InPS4 in I-4, tetragonal, at p = 3 GPa by PBE+D3 -> calculated band gap 2.26 eV; vs experiment: InPS4 (I-4) at ambient pressure: band gap 3.44 eV
Mg2ZnO3 in P-3m1, trigonal, -2.4% (0001) biaxial strain by r2SCAN -> calculated band gap 4.07 eV
Ge8SSe4Te3 in Pm, monoclinic, +4.5% [010] uniaxial strain by rev-vdW-DF2 -> calculated band gap 0.63 eV
sodium bismuth sulfide (NaBiS2) in I4_1/amd, tetragonal by r²SCAN+D3(BJ) -> calculated band gap 1.06 eV; vs experiment: NaBiS2 (alloy, Fm-3m): band gap 1.4 eV (nanostructure, optical absorption)
Zn2AsBr in R3m, rhombohedral, +0.75% shear, axes [0001] and [1-100] by r2SCAN -> calculated band gap 0.00 eV
rock salt hafnium nitride by HSEsol -> calculated band gap 0.00 eV; vs experiment: band gap 0 eV (a metal, no gap)
Pt2Pd2GeSi3 in Pm, monoclinic, at p = 20 GPa by r2SCAN -> calculated band gap 0.00 eV
CsGeFI2 in P4/mmm, tetragonal by r2SCAN -> calculated band gap 0.84 eV
double perovskite Sr2ZnMoO6 in I4/m, tetragonal by PBE -> calculated band gap 2.27 eV; vs experiment: band gap 2.7 eV (powder, diffuse reflectance)
GaAlSb2 in R3m by GW (G0W0 from PBE) -> calculated band gap 0.63 eV
GeSiO4 in P21/c, +1% uniaxial strain along [100] by LDA -> calculated band gap 2.70 eV
cubic CaZrO3 in Pm-3m by GW (G0W0 from LDA) -> calculated band gap 5.12 eV